First-principles data

Compound, Space group, System, Theory, Remark, V/N [Å³ per atom], experimental value
Al2Ga4As3Sb3, "P3m1, No. 156", -, SG4, -, 26, -
PbGeSi4N8, "I-4, No. 82", -, MACE-MPA-0 (machine-learned potential), -, 11, -
Ta3Zr, "Fm-3m, No. 225", -, AM05, -, 19, -
Hg2Zn2Cd2S3Se3, "P1, No. 1", -, MACE-MPA-0 (machine-learned potential), -, 26, -
Sc3LaO6, "Imm2, No. 44", "biaxial ε_∥ = -1%, (010) plane", DFT-PBEsol, -, 12, -
BiSn2Ag12P, "I4/mmm, No. 139", -, DFT-r2SCAN, -, 19, -
FeMn3Ti4, "P4/mmm, No. 123", "biaxial ε_∥ = +3%, (100) plane", DFT-r2SCAN, -, 13, -
Sc4Ca2BaO9, "R-3m, No. 166", -, mBEEF, -, 14, -
CrAl, Fd-3m, -, DFT-PBEsol, -, 13, -
HSbSe2, "C2/m, No. 12", -, DFT (LDA), -, 21, -
CuW2Ti, "P4mm, No. 99", -, vdW-DF3-opt2, -, 15, -
ordered Hf3Te0.75S0.25, "P1, No. 1", "biaxial ε_∥ = +1.2%, (001) plane", DFT-r2SCAN, -, 22, -
VPt4Si5, P3m1, +2.4% biaxial strain in the (0001) plane, SCAN+rVV10, -, 16, -
Mg2In2O5, P63/mmc, -, MACE-MPA-0 (machine-learned potential), -, 13, -
SrCuNiP2, F222, F222 order, DFT-r2SCAN, -, 16, -
AgRe2, "Fmmm, No. 69", -, DFT-PBEsol, -, 16, -
ordered TiTa0.5Nb0.5Co2Al2, "Cm, No. 8", -, PET-OMat-S (machine-learned potential), -, 14, -
beta-gallium mononitride, -, -1.6% [110] uniaxial strain, DFT-PBEsol, -, 11, unstrained GaN (P63mc): volume 11.52 Å³/atom (diffraction)
ordered RuCoSi0.75Ge0.25, "Pm, No. 6", -, DFT-PBEsol, -, 12, -
GaV3C, "Cmcm, No. 63", at 1.5 gigapascals, DFT-r2SCAN, -, 12, -
ordered Cd0.75Mg0.25S0.5Te0.5, "Pmm2, No. 25", "biaxial ε_∥ = +1.6%, (100) plane", PET-OMat-S+D3(BJ) (machine-learned potential), -, 29, -
In3Al4As4Bi3, R3m, at 4 GPa, DFT-r2SCAN, -, 27, -
Al2GaScO6, "P-3m1, No. 164", +3% [0001] uniaxial strain, DFT-PBEsol, -, 10, -
In2AuAg3Ba3, "Cm, No. 8", "biaxial ε_∥ = +0.5%, (100) plane", PET-OMat-S (machine-learned potential), -, 31, -
Cu6Rh, "R-3m, No. 166", -, BEEF-vdW, -, 13, -
In3Sb2As, "I4/mmm, No. 139", -, DFT-PBEsol, -, 26, -
LuHBrI, "P-3m1, No. 164", -, PET-MAD-S 1.6+D3(BJ) (machine-learned potential), -, 23, -
CoSr2SbO6, "I4/m, No. 87", -, PET-OMat-S (machine-learned potential), not the ground state, 13, -
LaSrAsSe, "P2/m, No. 10", -, DFT-r2SCAN, -, 30, -
BaRhO6Br, P312, -, DFT-r2SCAN, doubtful: two programs disagree under PBEsol, 15, -
FeHf2N, "P6_3/mmc, No. 194", -, DFT-r2SCAN, doubtful, 15, -
CuPdTi4, "P4/mmm, No. 123", -, vdW-DF2, -, 17, -